rhombohedral NaN<sub>3</sub> (sodium nitride) in R-3m, [11-20] axis strained by +3%, remaining dimensions unchanged by WC → calculated direct band gap 4.418 eV
trigonal AlBP<sub>2</sub> in P3m1 by HSE06@PBE → calculated direct band gap 2.092 eV
2H-SnS2 in P-3m1, -2.25% uniaxial strain along [1-100], other dimensions held by GW (G0W0@PBE) → calculated direct band gap 2.571 eV [experiment: unstrained SnS2 (P-3m1): smallest direct gap = 2.88 eV (optical measurement)]
BN in F-43m, +2% biaxial strain in the (001) plane, other dimensions held by HSE06@PBE → calculated direct band gap 10.21 eV [experiment: BN (hexagonal (h-BN), P63/mmc): smallest direct gap = 6.4 eV (film, 300 K, photocurrent spectroscopy)]
cubic HfPtSi (hafnium platinum silicide) in F-43m by DFT-r2SCAN → calculated direct band gap 2.510 eV
tetragonal YGaN<sub>2</sub> (yttrium gallium nitride) in P-4m2, biaxial ε<sub>∥</sub> = +0.75%, (110) plane by HSE06@PBE → calculated direct band gap 2.935 eV
rhombohedral NaTlO<sub>2</sub> (sodium thallium oxide) in R-3m by WC → calculated direct band gap 0.752 eV
tetragonal BAl<sub>2</sub>P<sub>3</sub> in I-4m2 by HSE06@PBE → calculated direct band gap 1.875 eV
antifluorite Na<sub>2</sub>S in Fm-3m, P = 6 GPa by GW (G0W0@PBE) → calculated direct band gap 4.879 eV
Ga2AlBN4 in P-42m, +1.5% biaxial strain in the (001) plane by r2SCANh → calculated direct band gap 4.071 eV
trigonal B<sub>2</sub>NP in P3m1, [1-100] axis strained by +2.4%, remaining dimensions unchanged by HSE06@PBE → calculated direct band gap 1.577 eV
GaBNP in P3m1 by HSE06@PBE → calculated direct band gap 1.360 eV
tetragonal HfSnS<sub>4</sub> (hafnium tin sulfide) in I-4 by HSE03 → calculated direct band gap 2.486 eV
tetragonal Ga<sub>3</sub>P<sub>2</sub>Sb in I-4m2 by DFT-HSE06 → calculated direct band gap 1.278 eV [experiment: Ga3P2Sb (alloy, F-43m): band gap = 1.65 eV (film)]
half-Heusler TiNiSi by DFT-HSE06 → calculated direct band gap 1.809 eV
MgO (magnesium oxide), biaxial ε<sub>∥</sub> = -2.4%, (111) plane by DFT-HSE06 → calculated direct band gap 6.758 eV [experiment: unstrained MgO (Fm-3m): band gap = 7.7 eV (direct, optical)]